{"compound": "Ni5Au", "space_group": "P4/mmm, #123", "method": "PBEsol", "calculated VBM–CBM gap [eV]": 0.0}
{"compound": "NiPtIr12", "space_group": "P-1, #2", "method": "PBEsol", "calculated VBM–CBM gap [eV]": 0.0}
{"compound": "Hf4InGa", "space_group": "Cmmm, #65", "system": "+2.4% uniaxial strain along [010]", "method": "HSE06", "calculated VBM–CBM gap [eV]": 0.0}
{"compound": "C2H10N2Se5", "space_group": "P21212, #18", "method": "LDA", "calculated VBM–CBM gap [eV]": 0.5}
{"compound": "NbMnCoPt", "space_group": "Pmmm, #47", "method": "PBEsol+SOC", "calculated VBM–CBM gap [eV]": 0.0}
{"compound": "MnPtCo2", "space_group": "P4/mmm", "method": "PBEsol", "calculated VBM–CBM gap [eV]": 0.0}
{"compound": "HfCoGe", "space_group": "Pnma, #62", "system": "-2.4% biaxial strain in the (001) plane", "method": "r²SCAN", "calculated VBM–CBM gap [eV]": 0.0}
{"compound": "MgIr2Pb2", "space_group": "Pmmn, #59", "method": "HSE06", "calculated VBM–CBM gap [eV]": 0.0}
{"compound": "In2SnSTe2", "space_group": "P3m1, #156", "method": "HSE06", "calculated VBM–CBM gap [eV]": 0.0}
{"compound": "Pb3Sn3S4Se2", "space_group": "P3m1, #156", "system": "-3% uniaxial strain along [11-20], other dimensions held", "method": "CAM-B3LYP", "remark": "doubtful: it relaxed to a cell whose proportions differ from the given one's by over 8%", "calculated VBM–CBM gap [eV]": 2.8}
{"compound": "Ca2ZrS2Se2", "space_group": "I4/mmm, #139", "system": "at 2 GPa", "method": "HSE06", "calculated VBM–CBM gap [eV]": 0.5}
{"compound": "HfNbS3Te", "space_group": "P3m1, #156", "system": "+1.5% uniaxial strain along [1-100], other dimensions held", "method": "vdW-DF-cx", "calculated VBM–CBM gap [eV]": 0.0}
{"compound": "SrGe2P2", "space_group": "R-3m, #166", "system": "+1.5% uniaxial strain along [0001]", "method": "mBEEF", "remark": "doubtful: the gap is so narrow that the bands may be crossed or inverted", "calculated VBM–CBM gap [eV]": 0.1}
{"compound": "Ag4Sn2BiSb", "space_group": "F222, #22", "method": "HSE06", "calculated VBM–CBM gap [eV]": 0.0}
{"compound": "Ta2CoSi2", "space_group": "P4/mbm, #127", "method": "HSE06", "calculated VBM–CBM gap [eV]": 0.0}
{"compound": "MgBe3Ge4P8", "space_group": "C2, #5", "system": "-1.5% biaxial strain in the (001) plane", "method": "r²SCAN", "calculated VBM–CBM gap [eV]": 1.2}
{"compound": "TiRuSi", "space_group": "Pnma", "system": "+1% uniaxial strain along [010]", "method": "HSE06", "calculated VBM–CBM gap [eV]": 0.0}
{"compound": "cubic KMnCl3", "system": "-3% biaxial strain in the (111) plane", "method": "PBEsol+U", "calculated VBM–CBM gap [eV]": 4.1}
{"compound": "Ba2LaRuO6", "space_group": "R-3, #148", "system": "+3% uniaxial strain along [0001]", "method": "PBEsol", "calculated VBM–CBM gap [eV]": 0.2}
{"compound": "Ca2VO4", "space_group": "I-42d, #122", "system": "spins ferromagnetic", "method": "PBEsol+U", "calculated VBM–CBM gap [eV]": 1.0}
{"compound": "NiAu2", "space_group": "C2/m, #12", "system": "at 16 GPa", "method": "HSE06", "calculated VBM–CBM gap [eV]": 0.0}
{"compound": "K4Pt2Te3Se", "space_group": "Cm", "method": "HSE06", "calculated VBM–CBM gap [eV]": 1.7}
{"compound": "KAlTe2", "space_group": "P42/m, #84", "system": "-1.5% biaxial strain in the (001) plane", "method": "evGW0@PBEsol", "calculated VBM–CBM gap [eV]": 3.6}
{"compound": "W5Mo4Fe", "space_group": "P4/mmm", "method": "AM05", "calculated VBM–CBM gap [eV]": 0.0}
{"compound": "C14H12Cl6Si2", "space_group": "P-1, #2", "system": "+1.5% biaxial strain in the (001) plane, other dimensions held", "method": "B3LYP", "calculated VBM–CBM gap [eV]": 5.6}
{"compound": "Na3TeF", "space_group": "Pm-3m", "system": "+0.5% biaxial strain in the (001) plane", "method": "HSE06", "calculated VBM–CBM gap [eV]": 3.1}
{"compound": "SrNi2P2", "space_group": "I4/mmm, #139", "system": "+2.4% biaxial strain in the (110) plane, other dimensions held", "method": "r²SCAN", "calculated VBM–CBM gap [eV]": 0.0, "expt.": "unstrained SrNi2P2 (Immm): band gap = 0 eV (a metal, no gap)"}
{"compound": "In3Se2S", "space_group": "P3m1", "system": "at 3 GPa", "method": "HSE06+D3", "calculated VBM–CBM gap [eV]": 1.4}
{"compound": "TaPt2Al5", "space_group": "I4/mmm", "system": "on the lattice of TaNi2Al5", "method": "LDA (VWN)", "calculated VBM–CBM gap [eV]": 0.0}
{"compound": "Sc3GaAl2N6", "space_group": "Cm, #8", "system": "+1.6% uniaxial strain along [001], other dimensions held", "method": "HSE06", "calculated VBM–CBM gap [eV]": 3.5}
{"compound": "TaTiNb4Ge4", "space_group": "P4/m, #83", "method": "r²SCAN", "calculated VBM–CBM gap [eV]": 0.0}
{"compound": "BaZnCd6", "space_group": "P4/mmm, #123", "system": "-1% biaxial strain in the (110) plane", "method": "HSE06", "calculated VBM–CBM gap [eV]": 0.0}